Al2GeTe (space group I-42d) | DD-RSH-CAM with spin-orbit coupling | calculated band-gap energy 1.5 eV
Mg2InN (space group P63/mmc) | Boltzmann equation in r2SCAN | wave-like tunneling fraction of the lattice thermal conductivity at room temperature from the Boltzmann transport equation with r2SCAN 0.92 % | average relative linewidth ⟨Γ/ω⟩ at room temperature from the r2SCAN phonon Boltzmann equation 4.21 %
Bi3InS6 (space group R3m) | AMSET without the carriers' screening of phonons (r2SCAN's bands fitted to HSE06's, with spin-orbit coupling) | polar optical phonon (POP) fraction of intrinsic electron scattering at 600 K 90 % | ratio of the maximum n-type power factor along the best axis to the worst-axis power factor at the same carrier concentration (AMSET, 600 K) 836.5 | peak n-type thermoelectric power factor S²σ at 600 K along the most favorable axis, from AMSET 4.5 μW/(cm K²) | electron conductivity σ_n at 600 K (10¹⁹ electrons/cm³, AMSET) 48 S/cm | AMSET-calculated mobility at 600 K for an electron concentration of 10¹⁹ cm⁻³ 30 cm² V⁻¹ s⁻¹
Li6UO6 (space group R-3m), temperature: 300, mass of: U, mass: 48.0 | Boltzmann equation in r2SCAN, with U's mass set to 48 | orientation-averaged phonon thermal conductivity at room temperature from the Boltzmann transport equation using r²SCAN and a modified mass for one element 12.99 W/(m K) | largest eigenvalue of κ_lat (r2SCAN, phonon BTE, T = 300 K, one element's mass altered) 13.31 W/(m K) | lattice thermal conductivity along the least conductive direction at room temperature (BTE, r2SCAN, one element's atomic mass modified) 12.83 W/(m K) | r2SCAN-BTE phonon thermal conductivity anisotropy factor (highest/lowest direction) at room temperature after changing the atomic mass of one element 1.04 | isotopically pure average lattice thermal conductivity at room temperature (r2SCAN, BTE, one element's mass changed) 13.10 W/(m K) | mean relative phonon linewidth at room temperature (BTE, r2SCAN, one element's mass changed) 2.25 %
Ag2MgSiTe4 (space group I-4) | DD-RSH-CAM with spin-orbit coupling | calculated minimum direct energy gap less the fundamental gap with the dielectric-dependent range-separated hybrid DD-RSH-CAM 0.00 eV
(10-1)-oriented ordered Hf0.875Ti0.125O2 surface (space group P1) | r²SCAN | surface energy σ 1.4 J/m2
Na3AgO2 (space group Ibam) | HSE | calculated minimum direct band gap 2.48 eV
Hf3GeO8 (space group I-42m) | strained cells' levels (r2SCAN, without spin-orbit coupling) | deformation potential constant E_1 for electrons 2.4 eV
β-lutetium borate | Boltzmann equation in r2SCAN | wave-like tunneling fraction of the lattice thermal conductivity at room temperature from the Boltzmann transport equation with r2SCAN 2.55 % | ratio of maximum to minimum directional lattice thermal conductivity at room temperature from the Boltzmann transport equation with the r2SCAN functional 1.10 | smallest eigenvalue of the κ_L tensor at room temperature (r2SCAN-BTE) 8.58 W/(m K) | average relative linewidth ⟨Γ/ω⟩ at room temperature from the r2SCAN phonon Boltzmann equation 1.65 % | Tr(κ_L)/3 (r2SCAN, T = 300 K) 8.9 W/(m K)
monoclinic HfO2 (space group P21/c) | r²SCAN | high-frequency dielectric constant ε_∞ (r2SCAN) 4.54 [expt.: HfO2 (phase not stated): electronic permittivity = 4 (from refractive index squared)]
yttrium oxyorthogermanate (Y2GeO5) (space group C2/c) | G0W0@r2SCAN | calculated G0W0 direct quasiparticle gap 6.65 eV
ordered Mg0.25Zn0.75O (space group Cm) | Boltzmann equation in r2SCAN | relative coherence contribution to the lattice thermal conductivity at room temperature (r2SCAN) 0.63 % | ratio of maximum to minimum directional lattice thermal conductivity at room temperature from the Boltzmann transport equation with the r2SCAN functional 1.22 | smallest eigenvalue of the κ_L tensor at room temperature (r2SCAN-BTE) 26.29 W/(m K) | mean phonon Γ/ω (r2SCAN, 300 K) 0.9 % | r2SCAN BTE lattice thermal conductivity at room temperature, averaged over x, y and z 28.29 W/(m K)
spinel nickel germanate | r²SCAN | net magnetic moment μ 0.0 μB/atom
Mn4C (space group Pm-3m) | r²SCAN | enthalpy of formation -0.1 eV per atom
Ti5NbC3 (space group C2/m), wavelength: 633, thickness: 10 | r²SCAN | CIE b* 16 | CIE 1976 a,b chroma 16 | solar absorptance α_s (flat surface) 46 % | daylight transmittance at a film thickness of 10 nm 30 % | spectral bandwidth of optical hyperbolicity 0.00 eV | absolute reflectance anisotropy between polarizations at 633 nm 1 points
kesterite-type Cu2ZnGeTe4, temperature: 300, mass of: Ge, mass: 28.1 | Boltzmann equation in r2SCAN+rVV10, with Ge's mass set to 28.1 (remark: without scattering by electrons) | b-direction κ_ph at room temperature from the Peierls–Boltzmann equation at the r²SCAN level, with one element assigned a different atomic mass 10.08 W/(m K) | c-axis lattice thermal conductivity at room temperature from the Boltzmann transport equation in r2SCAN with the atomic mass of one element altered 9.41 W/(m K)
YMoN3 (space group C2/c) | DD-r2SCANH with spin-orbit coupling | bandgap difference (lowest direct − fundamental, DD-r2SCANH) 0.22 eV
InTa3N4 (space group Pm-3m), wavelength: 633, thickness: 10 | PBEsol, for the best-conducting or the mean polarisation (remark: above a zero of ε1 at 3.27 eV that is too damped to count) | energy of the first plasmon for the polarisation of highest conductivity or averaged over polarisations 14.96 eV
Y2Ni4GaSi3 (space group P-4m2) | r²SCAN | volumetric mass density 6.29 g cm⁻³ | formation energy with respect to competing phases 5 meV/atom | cohesion energy 5.18 eV per atom | electronic density of states at the Fermi level N(E_F) 0.54 per eV per atom
germanium dioxide (GeO2) (space group Fdd2) | HSE | calculated band-gap energy 5.3 eV [expt.: GeO2 (rutile, P42/mnm): band gap = 4.6 eV (single crystal, spectroscopic ellipsometry)]
Na2Sn(C2O4)2 (space group C2/c) | r²SCAN | κ_ph,a (300 K, r2SCAN BTE) 1.00 W/(m K) | lattice thermal conductivity along the b axis at room temperature (BTE, r2SCAN) 0.76 W/(m K) | c-axis phonon thermal conductivity κ_ph at room temperature (Boltzmann transport equation, r²SCAN meta-GGA) 0.95 W/(m K) | phonon mean-free-path at a normalised accumulated thermal conductivity of 0.5 at room temperature (Peierls–Boltzmann equation, r²SCAN) 7.6 nm | r2SCAN-BTE orientationally averaged lattice thermal conductivity at room temperature in the isotopically pure limit 0.88 W/(m K) | r2SCAN BTE 4ph share of heat-carrying phonon scattering at room temperature 23.1 %
ZnN4H8Cl2 (space group C2/m) | r2SCAN+rVV10 | K_0 33 GPa
ZnV2O4 (space group I41/a) | r2SCAN+U (remark: without LO-TO splitting) | highest-frequency Γ mode without LO–TO splitting 679 cm^-1
Ru2Si (space group Pnma), (001) surface | r2SCAN+rVV10 | surface energy σ 2.8 J/m2
CoSc7Cl12 (space group R-3) | HSE | calculated minimum direct band gap 0.60 eV
Zr2CoNi (space group Fm-3m) | r²SCAN | volume per atom 16 Å³ per atom
VW2Mo2 (space group C2/m), (20-1) surface | r²SCAN | surface energy σ 3.5 J/m2
potassium pyrophosphate (K4P2O7) (space group P63/mmc) | DD-r2SCANH | calculated band-gap energy 8.2 eV
Ni4SiB (space group P21/m) | r²SCAN | enthalpy of formation -0.4 eV per atom
sodium chromate (Na2CrO4) (space group Cmcm) | Meep, on r2SCAN with the gap of HSE06 | WGP ER (λ = 193 nm) 23.6 dB | transmission of the wire grid at 193 nm 35 %
GaGe2Bi (space group I-42d) | Boltzmann equation in r2SCAN+rVV10 (remark: without scattering by electrons; metallic, and in good metals electrons carry most of the heat; the lattice part leaves out scattering by electrons, so may be too high) | ratio of maximum to minimum directional lattice thermal conductivity at room temperature from the Boltzmann transport equation with the r2SCAN functional 1.16 | smallest eigenvalue of the κ_L tensor at room temperature (r2SCAN-BTE) 11.21 W/(m K) | average κ_lat (r2SCAN+vdW, 300 K) 12.4 W/(m K)
Dy3Co2Ga9 (space group Immm) | r²SCAN | volume per atom 17 Å³ per atom